Computed values

ilmenite TiFeO3 (R-3, no. 148) by vdW-DF-cx → near-Fermi-level density of states (DOS, window half-width ≈ 0.4 eV) 0.387 states/eV per atom, spin polarisation of the electronic states near the Fermi level -99.65 %, maximum site-projected spin moment 3.567 Bohr magnetons [experimental value: ordered moment = 4 μB (for Fe, approximate, neutron diffraction)]
Co (Fm-3m) by DFT-PBE → near-Fermi-level density of states (DOS, window half-width ≈ 0.4 eV) 1.086 states/eV per atom, spin polarisation of the electronic states near the Fermi level -65.00 %, maximum site-projected spin moment 1.607 Bohr magnetons [experimental value: Co (cubic close-packed (fcc), nanocrystalline, Fm-3m): ordered moment = 1.8 μB (film, 21.6 nm, for Co, 300 K, SQUID magnetometry)]
Pt3SSe5 (P3m1, no. 156), Cl incorporated on the Se sublattice (site 4 of 5), 20% Cl-doped by GFN1-xTB (tight binding) → near-Fermi-level density of states (DOS, window half-width ≈ 0.4 eV) 0.532 states/eV per atom
HfZrTi2Se8 (P3m1, no. 156) by rev-vdW-DF2 → near-Fermi-level density of states (DOS, window half-width ≈ 0.4 eV) 0.308 states/eV per atom
NbWSe3Te (P3m1, no. 156), neutral Cu interstitial, supercell of 24 atoms by DFT-r2SCAN → near-Fermi-level density of states (DOS, window half-width ≈ 0.4 eV) 0.351 states/eV per atom
Mo3ReS8 (Pmm2), In substituting for Mo (site 3 of 3), 1 in 6 by DFT (LDA) → near-Fermi-level density of states (DOS, window half-width ≈ 0.4 eV) 0.475 states/eV per atom
Pb3SiC2, two-dimensional crystal by RPBE → near-Fermi-level density of states (DOS, window half-width ≈ 0.4 eV) 0.345 states/eV per atom
Ti2NbMoAl12 (Pmmm), Ga substituting for Al (site 5 of 6), 1 in 24 by DFT-PBEsol → near-Fermi-level density of states (DOS, window half-width ≈ 0.4 eV) 0.301 states/eV per atom
La2Al2I (P63/mmc, no. 194), neutral La vacancy, supercell of 30 atoms by DFT-r2SCAN → near-Fermi-level density of states (DOS, window half-width ≈ 0.4 eV) 0.461 states/eV per atom
AuCoAs2 (P-3m1, no. 164), neutral As vacancy, supercell of 36 atoms by DFT-PBE → near-Fermi-level density of states (DOS, window half-width ≈ 0.4 eV) 0.692 states/eV per atom
K3ZnHg2Sb3 (R32, no. 155) by DFT-PBE → near-Fermi-level density of states (DOS, window half-width ≈ 0.4 eV) 0.058 states/eV per atom, E_mix (ref. KHgSb and KZnSb, both P-6m2) 2.367 meV per atom
Ga2NAs (P3m1, no. 156), C incorporated on the N sublattice, 25% C-doped by DFT-PBE → near-Fermi-level density of states (DOS, window half-width ≈ 0.4 eV) 0.130 states/eV per atom